monoclinic PtAsS4 (space group C2/m), evaluated at temperature T = 300 K | r2SCAN+rVV10 (remark: metallic, and in good metals electrons carry most of the heat; the lattice part leaves out scattering by electrons, so may be too high) | lattice thermal conductivity 7.3 W/(m K) | isotopically pure lattice thermal conductivity 7.3 W/(m K) | lattice thermal conductivity in 100 nm grains 5.1 W/(m K) | lattice thermal diffusivity 3.9 mm²/s | isochoric heat capacity 1.88 MJ/(m³ K) | heat capacity weighted anharmonic linewidth percent of frequency 2.3
orthorhombic AgYSrTe2S (space group Cmcm), evaluated at temperature T = 300 K | r2SCAN+rVV10 | lattice thermal conductivity 1.7 W/(m K) | isotopically pure lattice thermal conductivity 1.7 W/(m K) | lattice thermal conductivity in 100 nm grains 1.3 W/(m K) | lattice thermal diffusivity 1.2 mm²/s | isochoric heat capacity 1.46 MJ/(m³ K) | heat capacity weighted anharmonic linewidth percent of frequency 2.7
cubic La2SrO4 (space group Fd-3m), evaluated at temperature T = 600 K | DFT (r2SCAN) | lattice thermal conductivity 3.9 W/(m K) | isotopically pure lattice thermal conductivity 3.9 W/(m K) | lattice thermal conductivity in 100 nm grains 2.5 W/(m K) | lattice thermal diffusivity 1.9 mm²/s | isochoric heat capacity 2.04 MJ/(m³ K) | heat capacity weighted anharmonic linewidth percent of frequency 5.9
monoclinic VTiCrSe4 (space group Cm), evaluated at temperature T = 600 K | DFT (r2SCAN) | lattice thermal conductivity (a) 2.5 W/(m K) | lattice thermal conductivity (b) 3.5 W/(m K) | lattice thermal conductivity (c) 2.8 W/(m K)
hexagonal AgCaSb (space group P63mc), evaluated at temperature T = 300 K | r2SCAN+rVV10 | lattice thermal conductivity 1.4 W/(m K) | isotopically pure lattice thermal conductivity 1.4 W/(m K) | lattice thermal conductivity in 100 nm grains 1.0 W/(m K) | lattice thermal diffusivity 0.87 mm²/s | isochoric heat capacity 1.63 MJ/(m³ K) | heat capacity weighted anharmonic linewidth percent of frequency 5.3; vs experimental value: AgCaSb (Pnma): thermal conductivity = 0.59 W/(m K) (polycrystal, 98% dense, 300 K, less the electrons' part, laser flash with Dulong-Petit heat capacity)
triclinic Ge4SeS3 (space group P-1), evaluated at temperature T = 300 K | r2SCAN+rVV10 | lattice thermal conductivity 4.1 W/(m K) | isotopically pure lattice thermal conductivity 4.2 W/(m K) | lattice thermal conductivity in 100 nm grains 2.9 W/(m K) | lattice thermal diffusivity 2.3 mm²/s | isochoric heat capacity 1.78 MJ/(m³ K) | heat capacity weighted anharmonic linewidth percent of frequency 1.2
La2W3O12 (space group C2/c), at 600 K | DFT (r2SCAN) | lattice thermal conductivity 1.1 W/(m K) | isotopically pure lattice thermal conductivity 1.1 W/(m K) | lattice thermal conductivity in 100 nm grains 1.1 W/(m K) | lattice thermal diffusivity 0.45 mm²/s | isochoric heat capacity 2.48 MJ/(m³ K) | heat capacity weighted anharmonic linewidth percent of frequency 6.1
rhombohedral SrMgS2O8 (space group R-3), evaluated at temperature T = 300 K | DFT (r2SCAN) | lattice thermal conductivity 2.1 W/(m K) | isotopically pure lattice thermal conductivity 2.2 W/(m K) | lattice thermal conductivity in 100 nm grains 1.9 W/(m K) | lattice thermal diffusivity 0.93 mm²/s | isochoric heat capacity 2.30 MJ/(m³ K) | heat capacity weighted anharmonic linewidth percent of frequency 2.9
monoclinic SrSi7N10 (space group Pc), evaluated at temperature T = 600 K | DFT (r2SCAN) | lattice thermal conductivity 2.8 W/(m K) | isotopically pure lattice thermal conductivity 2.8 W/(m K) | lattice thermal conductivity in 100 nm grains 2.7 W/(m K) | lattice thermal diffusivity 0.97 mm²/s | isochoric heat capacity 2.91 MJ/(m³ K) | heat capacity weighted anharmonic linewidth percent of frequency 3.2
YSb3S6 (space group P21/m), at 300 K | r2SCAN+rVV10 | lattice thermal conductivity 1.7 W/(m K) | isotopically pure lattice thermal conductivity 1.7 W/(m K) | lattice thermal conductivity in 100 nm grains 1.3 W/(m K) | lattice thermal diffusivity 1.1 mm²/s | isochoric heat capacity 1.57 MJ/(m³ K) | heat capacity weighted anharmonic linewidth percent of frequency 4.1
trigonal Co2ZnF6 (space group P-31m), evaluated at temperature T = 300 K | r2SCAN+U | lattice thermal conductivity (a) 6.3 W/(m K) | lattice thermal conductivity (b) 6.3 W/(m K) | lattice thermal conductivity (c) 5.9 W/(m K)
orthorhombic Sr3BaGe2 (space group Pmc21), evaluated at temperature T = 300 K | DFT (r2SCAN) | lattice thermal conductivity (a) 0.92 W/(m K) | lattice thermal conductivity (b) 0.91 W/(m K) | lattice thermal conductivity (c) 0.82 W/(m K)
HgBeS2 (space group Pna21), at 300 K | DFT (r2SCAN) | lattice thermal conductivity (a) 1.7 W/(m K) | lattice thermal conductivity (b) 1.9 W/(m K) | lattice thermal conductivity (c) 1.9 W/(m K)
ilmenite-type ZnGeO3 (space group R-3), at 300 K | DFT (r2SCAN) | lattice thermal conductivity (a) 11 W/(m K) | lattice thermal conductivity (b) 11 W/(m K) | lattice thermal conductivity (c) 7.1 W/(m K)
tetragonal SnZn2S4 (space group I-42m), evaluated at temperature T = 600 K | DFT (r2SCAN) | lattice thermal conductivity (a) 3.8 W/(m K) | lattice thermal conductivity (b) 3.8 W/(m K) | lattice thermal conductivity (c) 5.9 W/(m K)
rhombohedral Mo2VCrO6 (space group R3), evaluated at temperature T = 600 K | r2SCAN+U | lattice thermal conductivity (a) 11 W/(m K) | lattice thermal conductivity (b) 11 W/(m K) | lattice thermal conductivity (c) 12 W/(m K)
trigonal Mg4Bi2O9 (space group P-3c1), evaluated at temperature T = 300 K | DFT (r2SCAN) | lattice thermal conductivity (a) 7.5 W/(m K) | lattice thermal conductivity (b) 7.5 W/(m K) | lattice thermal conductivity (c) 9.1 W/(m K)
tetragonal PtSe (space group P42/mmc), evaluated at temperature T = 600 K | DFT (r2SCAN) | lattice thermal conductivity (a) 18 W/(m K) | lattice thermal conductivity (b) 18 W/(m K) | lattice thermal conductivity (c) 16 W/(m K)
LiYSiO4 (space group P21/c), at 600 K | DFT (r2SCAN) | lattice thermal conductivity (a) 4.0 W/(m K) | lattice thermal conductivity (b) 3.5 W/(m K) | lattice thermal conductivity (c) 3.1 W/(m K)
Zn2Al2S5 (space group P21), at 300 K | DFT (r2SCAN) | lattice thermal conductivity 8.9 W/(m K) | isotopically pure lattice thermal conductivity 9.0 W/(m K) | lattice thermal conductivity in 100 nm grains 3.3 W/(m K) | lattice thermal diffusivity 5.2 mm²/s | isochoric heat capacity 1.72 MJ/(m³ K) | heat capacity weighted anharmonic linewidth percent of frequency 1.1
KSnSb (space group P63mc), at 300 K | r2SCAN+rVV10 | lattice thermal conductivity 2.4 W/(m K) | isotopically pure lattice thermal conductivity 2.4 W/(m K) | lattice thermal conductivity in 100 nm grains 1.5 W/(m K) | lattice thermal diffusivity 2.1 mm²/s | isochoric heat capacity 1.12 MJ/(m³ K) | heat capacity weighted anharmonic linewidth percent of frequency 2.2
monoclinic CuLaSe2 (space group P21/c), evaluated at temperature T = 300 K | DFT (r2SCAN) | lattice thermal conductivity 1.3 W/(m K) | isotopically pure lattice thermal conductivity 1.3 W/(m K) | lattice thermal conductivity in 100 nm grains 0.98 W/(m K) | lattice thermal diffusivity 0.73 mm²/s | isochoric heat capacity 1.72 MJ/(m³ K) | heat capacity weighted anharmonic linewidth percent of frequency 5.7
olivine FeMgSiO4, evaluated at temperature T = 600 K | r2SCAN+U | lattice thermal conductivity (a) 2.4 W/(m K) | lattice thermal conductivity (b) 3.9 W/(m K) | lattice thermal conductivity (c) 4.1 W/(m K)
monoclinic Ca5Si2N6 (space group C2/c), evaluated at temperature T = 300 K | DFT (r2SCAN) | lattice thermal conductivity 2.3 W/(m K) | isotopically pure lattice thermal conductivity 2.4 W/(m K) | lattice thermal conductivity in 100 nm grains 2.1 W/(m K) | lattice thermal diffusivity 1.1 mm²/s | isochoric heat capacity 2.16 MJ/(m³ K) | heat capacity weighted anharmonic linewidth percent of frequency 2.5